Simulation summary

tetragonal Zr2Co2BiSb (zirconium cobalt bismuth antimonide) (space group P-4m2), 2:2 superlattice
functional: evGW0@r2SCAN
calculated VBM–CBM gap: 1.06 eV

LaVO4 (space group I41/a)
functional: HSE06 hybrid DFT
calculated VBM–CBM gap: 4.68 eV
observed: LaVO4 (P21/c): optical gap = 3.4 eV (roughly, from a Tauc plot that assumes an indirect gap, at room temperature, by diffuse reflectance, on a polycrystal)

orthorhombic YScB4 (yttrium scandium boride) (space group Pmmm), 1:1 superlattice
functional: GGA-PBEsol
calculated VBM–CBM gap: 0.00 eV

monoclinic SiGe (space group C2/c)
functional: GGA-PBEsol
calculated VBM–CBM gap: 0.43 eV
observed: Si0.5Ge0.5 (alloy, amorphous): optical gap = 1.45 eV (film, hydrogenated a-Si,Ge:H, about 50 at.% Ge, glow discharge, Tauc plot)

Hf4C2SbP (space group P-6m2)
functional: DFT-LDA
calculated VBM–CBM gap: 0.00 eV

Zr2Pt3Al (space group R-3m)
functional: rMS-RPBEl
calculated VBM–CBM gap: 0.00 eV

monoclinic CdSnGeZnSe4 (space group Pm)
functional: evGW0@r2SCAN
remark: doubtful: differences from other cells or methods may come from unequal k-meshes, smearings or other settings
calculated VBM–CBM gap: 1.20 eV

trigonal Cd3Zn3S2Te4 (space group P3m1), shear strain of +3.38% between the [1-100] and [0001] directions
functional: evGW0@r2SCAN
calculated VBM–CBM gap: 1.10 eV

SO3 (space group P21/c), +1% biaxial strain in the (010) plane
functional: r2SCAN+rVV10
calculated VBM–CBM gap: 6.14 eV

monoclinic In2SnBi2 intermetallic (space group C2/m)
functional: HSE06 hybrid DFT
calculated VBM–CBM gap: 0.00 eV

tetragonal Be4ZnSe5 (beryllium zinc selenide) (space group I-4m2)
functional: HSE06 hybrid DFT
calculated VBM–CBM gap: 3.42 eV

HgSnSe (space group Cmme), +2% biaxial strain in the (001) plane, other dimensions held
functional: HSE06 hybrid DFT
calculated VBM–CBM gap: 0.00 eV

monoclinic K2S2O5 (space group P21/m), biaxially strained by -2.25% in the (001) plane, cell otherwise fixed
functional: SCAN0
calculated VBM–CBM gap: 5.92 eV

tetragonal Ag2InGaSe4 (silver indium gallium selenide) (space group I-42m)
functional: r2SCAN meta-GGA
calculated VBM–CBM gap: 0.27 eV
observed: AgGa0.5In0.5Se2 (alloy, I-42d): band gap = 1.4 eV (optical transmission edge)

tetragonal C3Si2 (space group I41/amd)
functional: HISS
calculated VBM–CBM gap: 0.00 eV

orthorhombic CoGe (cobalt germanide) (space group Pnma), in the unit cell of CoSi
functional: HSE06 hybrid DFT
calculated VBM–CBM gap: 0.00 eV
observed: unstrained CoGe (P213): band gap = 0 eV (metallic, no gap)

Sn2PtSSe5 (space group P3m1), at 4 GPa
functional: HISS
calculated VBM–CBM gap: 0.51 eV

Nowotny–Juza LiZnAs, +1% uniaxial deformation along [110]
functional: M11
calculated VBM–CBM gap: 5.59 eV
observed: unstrained LiZnAs (F-43m): band gap = 1.5 eV (direct)

tetragonal Ga2AlPSb2 (space group I-4m2)
functional: GGA-PBEsol
calculated VBM–CBM gap: 0.00 eV

orthorhombic Cd3HgSSe3 (space group Amm2)
functional: GW (G0W0 from r2SCAN)
calculated VBM–CBM gap: 0.92 eV

SrFI (space group P4/nmm), on the lattice of BaFI
functional: WC
calculated VBM–CBM gap: 3.80 eV

tetragonal Ni2B (nickel boride) (space group I4/mcm), -1.2% uniaxial deformation along [001]
functional: HSE06 hybrid DFT
calculated VBM–CBM gap: 0.00 eV
observed: unstrained Ni2B (I4/mcm): band gap = 0 eV (metallic, no gap)

Ba2LaNbO6 (space group R-3)
functional: GGA-PBEsol
calculated VBM–CBM gap: 3.23 eV

orthorhombic In4GaP4Bi (space group Imm2)
functional: optB88-vdW
calculated VBM–CBM gap: 0.00 eV